Calculated properties

Crystal; Space group; Case; Method; Remark; Result; lab value
ordered In0.5Al0.25Ga0.25P0.5As0.5; P2, No. 3; -; B3LYP; -; calculated Eg 1.86 eV; -
titanium zirconium carbide TiZr2C2; Immm, No. 71; -; r2SCAN; -; maximum first-shell Ti–neighbour separation r_max 2.215 Å; -
GeHf4S7Se3; P3m1; -; PBE0; -; calculated Eg 1.20 eV; -
Sr2ZrO2Se2; I4/mmm, No. 139; -; r2SCAN; doubtful; effective mass of electrons 0.68 m_0; -
Ba2PbAsBi; Cmc21, No. 36; -; PBEsol; -; formation energy per atom -0.76 eV per atom; -
C6Br6; P21/c, No. 14; -; HSE06+D3(BJ); -; effective mass of electrons 0.66 m_0; -
strontium aluminum carbide Sr4Al2C; I41/amd, No. 141; -; PBEsol; -; volume 30.0 A^3/atom; -
HfZrCr4; P-3m1; -; MACE-MPA-0 (machine-learned potential); -; volume 15.2 A^3/atom; -
MgZn6S6Se; R3m, No. 160; P = 0.5 GPa; HSE06; -; volume 20.6 A^3/atom; -
lead mercury sulfide PbHgS2; P4/mmm, No. 123; -; PET-MAD-S 1.6 (machine-learned potential); -; lowest optical-branch frequency at the BZ center (negative for an imaginary mode) 25.16 cm^-1; -
lithium strontium selenide Li2SrSe2; P-3m1, No. 164; -; PBEsol; -; bulk modulus K 39 GPa; -
NpCo2 intermetallic; Fd-3m, No. 227; -; MACE-MPA-0 (machine-learned potential); -; volume 14.5 A^3/atom; volume 14.56 Å³/atom (diffraction)
Cu2ZnGeS2Te2; C2, No. 5; -; HSE06; -; calculated Eg 1.04 eV; -
Y3Co3Sn intermetallic; Cmcm, No. 63; -; r2SCAN; -; "vt (polycrystal) 2.176 km/s; Debye temperature (elastic) 265.9 K"; -
rocksalt CeS; -; -; WC; -; "second-order elastic constant C44 25.44 GPa; VRH Poisson's ratio 0.277; speed of sound (longitudinal, polycrystalline) 5.064 km/s; vt (polycrystal) 2.812 km/s; Debye temperature (elastic) 331.9 K"; -
Mo3S5Se; P3m1, No. 156; -; HSE06+D3(BJ); doubtful: it includes the strain energy of another functional's geometry; formation energy per atom -0.99 eV per atom; -